compound & symmetry & system & functional & remark & result & experiment \\
\hline
Co4InO8 & F-43m & - & r2SCAN & - & lattice parameter a 8.148 angstrom; density ρ 5.876 g/cm3; average nearest-neighbor distance 1.900 angstrom; minimum distance between any two atoms 1.867 angstrom & - \\
Rb2Sb2SSe3 & P1 & Cl substituting for Se (site 2 of 3), 1 in 12 & HSE06 & - & lattice parameter a 6.742 angstrom; b-axis length 7.059 angstrom; unit-cell parameter c 7.133 angstrom; relative change in volume per atom -0.793 % & - \\
Zn$_3$Cd$_3$Se$_5$Te & Cm, No. 8 & Al at the Cd position ($\mathrm{Al_{Cd}}$) (site 2 of 3), 1 in 9 & r2SCAN & - & lattice parameter a 14.07 angstrom; b-axis length 4.222 angstrom; unit-cell parameter c 11.92 angstrom; average bond length at the dopant site (4 nearest neighbors) 2.476 angstrom; relative change in volume per atom -0.110 % & - \\
Cu$_2$ScCaGe$_2$ & P$\bar{3}$m1, No. 164 & Ga at the Ge position ($\mathrm{Ga_{Ge}}$), 25% Ga & r2SCAN & - & lattice parameter a 4.233 angstrom; unit-cell parameter c 7.050 angstrom; average bond length at the dopant site (3 nearest neighbors) 2.447 angstrom; relative change in volume per atom 0.277 % & - \\
Pd$_3$Ti$_3$Ge$_2$Si & P$\bar{6}$2m, No. 189 & - & r2SCAN & - & lattice parameter a 6.562 angstrom; unit-cell parameter c 3.672 angstrom; density ρ 7.713 g/cm3; average nearest-neighbor distance 2.550 angstrom; minimum distance between any two atoms 2.471 angstrom & - \\
CaH$_2$PbO$_2$Br$_2$ & Cm, No. 8 & Cl at the Br position ($\mathrm{Cl_{Br}}$) (site 2 of 2), 1 in 8 & r2SCAN & - & lattice parameter a 11.46 angstrom; b-axis length 3.916 angstrom; unit-cell parameter c 7.371 angstrom; average bond length at the dopant site (2 nearest neighbors) 2.744 angstrom; relative change in volume per atom -0.769 % & - \\
Ca2Pd3Al4Ge & P-4m2 & - & r2SCAN & - & lattice parameter a 4.234 angstrom; unit-cell parameter c 10.62 angstrom & - \\
TaW4Mo & P21/m & - & r2SCAN & - & lattice parameter a 5.524 angstrom; b-axis length 4.497 angstrom; unit-cell parameter c 7.799 angstrom & - \\
Ti2NbIn & Fm-3m & Zr substituting for Ti, 1 in 16 & r2SCAN & - & lattice parameter a 6.621 angstrom; average bond length at the dopant site (8 nearest neighbors) 2.922 angstrom; relative change in volume per atom 1.190 % & - \\
LaGa2Al2 & I4/mmm & - & r2SCAN & - & lattice parameter a 4.266 angstrom; unit-cell parameter c 11.14 angstrom & a = 4.276, c = 11.16 Å (BaAl4 type, approximate composition, end of homogeneity range) \\
ordered Sn$_{0.4}$Ge$_{0.6}$ & C2/c, No. 15 & In at the Sn position ($\mathrm{In_{Sn}}$) (next to 4 Ge), 1 in 12 & r2SCAN & - & lattice parameter a 6.014 angstrom; b-axis length 30.51 angstrom; unit-cell parameter c 4.239 angstrom; average bond length at the dopant site (4 nearest neighbors) 2.623 angstrom; relative change in volume per atom -0.106 % & - \\
Zn$_3$HgMg$_2$Te$_6$ & P3m1, No. 156 & As at the Te position ($\mathrm{As_{Te}}$) (site 1 of 6), 1 in 18 & PBEsol & - & lattice parameter a 4.381 angstrom; unit-cell parameter c 21.85 angstrom; average bond length at the dopant site (4 nearest neighbors) 2.470 angstrom; relative change in volume per atom -1.581 % & - \\
V3PO7 & R3m & - & HSE06 & - & lattice parameter a 8.013 angstrom; unit-cell parameter c 6.910 angstrom; density ρ 3.835 g/cm3; average nearest-neighbor distance 1.728 angstrom; minimum distance between any two atoms 1.517 angstrom & - \\
NiIrMnV & Pmmm, No. 47 & Fe at the vanadium position ($\mathrm{Fe_{V}}$), 1 in 8 & PBEsol & doubtful & lattice parameter a 3.580 angstrom; b-axis length 3.654 angstrom; unit-cell parameter c 3.662 angstrom; average bond length at the dopant site (12 nearest neighbors) 2.563 angstrom; relative change in volume per atom -0.281 % & - \\
HgCd$_2$Te$_3$ & P3m1, No. 156 & P at the Te position ($\mathrm{P_{Te}}$) (next to 3 Cd and 1 Hg), 1 in 12 & r2SCAN & - & lattice parameter a 4.582 angstrom; unit-cell parameter c 11.32 angstrom; average bond length at the dopant site (4 nearest neighbors) 2.509 angstrom; relative change in volume per atom -2.983 % & - \\
ordered Sn$_{0.25}$Si$_{0.25}$Ge$_{0.5}$ & P$\bar{4}$m2, No. 115 & B at the Si position ($\mathrm{B_{Si}}$) (site 2 of 2), 1 in 6 & r2SCAN & - & lattice parameter a 4.053 angstrom; unit-cell parameter c 17.55 angstrom; average bond length at the dopant site (4 nearest neighbors) 2.181 angstrom; relative change in volume per atom -3.245 % & - \\
C16 CuAl$_2$ & - & Mn at the Cu position ($\mathrm{Mn_{Cu}}$), 12.5% Mn & r2SCAN & - & lattice parameter a 6.022 angstrom; unit-cell parameter c 4.803 angstrom; average bond length at the dopant site (10 nearest neighbors) 2.539 angstrom; relative change in volume per atom 0.795 % & - \\
ZnSn$_2$O$_3$ & Pmmn, No. 59 & - & r2SCAN+rVV10 & - & lattice parameter a 3.782 angstrom; b-axis length 11.40 angstrom; unit-cell parameter c 4.695 angstrom & - \\
ordered Cd$_{0.5}$Zn$_{0.5}$S & I$\bar{4}$m2, No. 119 & Te at the S position ($\mathrm{Te_{S}}$) (next to 2 Cd and 2 Zn), 1 in 16 & HSE06 & - & lattice parameter a 8.072 angstrom; unit-cell parameter c 11.39 angstrom; average bond length at the dopant site (4 nearest neighbors) 2.665 angstrom; relative change in volume per atom 2.345 % & - \\
Ca2SnTe3 & C2/m & - & r2SCAN & - & lattice parameter a 7.817 angstrom; b-axis length 13.62 angstrom; unit-cell parameter c 4.520 angstrom & - \\
TlCo$_2$Se$_2$ & I4/mmm, No. 139 & - & PBEsol & - & lattice parameter a 3.774 angstrom; unit-cell parameter c 13.21 angstrom; density ρ 8.475 g/cm3; average nearest-neighbor distance 2.507 angstrom; minimum distance between any two atoms 2.302 angstrom & a = 3.847 Å (X-ray diffraction) \\
ordered W$_{0.5}$Mo$_{0.5}$S$_{0.5}$Se$_{1.5}$ & R3m, No. 160 & Cl at the S position ($\mathrm{Cl_{S}}$), 1 in 4 & r2SCAN+D3(BJ) & - & lattice parameter a 3.282 angstrom; unit-cell parameter c 38.53 angstrom; average bond length at the dopant site (3 nearest neighbors) 2.522 angstrom; relative change in volume per atom 0.887 % & - \\
gamma-magnesium orthogermanate & - & In at the Ge position ($\mathrm{In_{Ge}}$), 1 in 8 & r2SCAN & - & lattice parameter a 8.308 angstrom; average bond length at the dopant site (4 nearest neighbors) 2.035 angstrom; relative change in volume per atom 2.208 % & - \\
orthorhombic calcium zirconate & - & Sr at the Zr position ($\mathrm{Sr_{Zr}}$), 1 in 8 & HSE06 & - & lattice parameter a 5.789 angstrom; b-axis length 8.166 angstrom; unit-cell parameter c 5.626 angstrom; average bond length at the dopant site (6 nearest neighbors) 2.400 angstrom; relative change in volume per atom 3.519 % & - \\